Computed values

[GGA-PBEsol] IrZn2 [Fm-3m]: volume per atom = 16.4 Å3/atom
[LDA] Sc2InYN4 [P2/m]: volume per atom = 11.9 Å3/atom
[r²SCAN+rVV10] lonsdaleite (carbon), started as lonsdaleite: volume per atom = 5.7 Å3/atom [measured: volume 5.56 Å³/atom (diffraction)]
[r²SCAN+SOC] W2AlC [Cm]: volume per atom = 13.0 Å3/atom